rVV10 gives HfSnS2Se2 [Cm] (-1.5% uniaxial strain along [001]) a V/N of 25.1 Å³ per atom.
LDA predicts that Au<sub>5</sub>Ti [Cmmm] (under an applied pressure of 20 GPa) has a density of states N(E) averaged over approximately E<sub>F</sub> ± 0.2 eV of 0.855 states/eV per atom, a maximum local spin moment of 0.000 μB and a spin polarization P close to the Fermi level of 11.16 %.
When TiTe2 (P-3m1) is measured, the band gap is 0 eV (metallic, no gap). PBEsol predicts that titanium ditelluride [Pbcn] has a calculated band-gap energy of 0.00 eV.
r²SCAN gives CdInGaSe2Te2 [C2] a minimum first-shell coordination distance d<sub>min</sub> of In of 2.625 Å and a longest In bond length in the first coordination shell of 2.800 Å.
PBEsol predicts that MoVSi<sub>2</sub>C<sub>4</sub> [P3m1] (at the lattice parameters of WMoSi<sub>2</sub>C<sub>4</sub>) has a room-temperature resistivity of 157.8 uOhm cm.
rVV10 gives VSnHf<sub>2</sub>Se<sub>8</sub> [P3m1] a V/N of 24.9 Å³ per atom.
rVV10 predicts that MnGa2O4 [P-3m1] (remark: not the ground state; without LO-TO splitting) has a highest Γ-point phonon frequency of 592 cm-1.
PBE0 gives Be<sub>4</sub>Cd<sub>2</sub>S<sub>5</sub>Se [R3m] a bulk modulus B<sub>0</sub> of 76 GPa.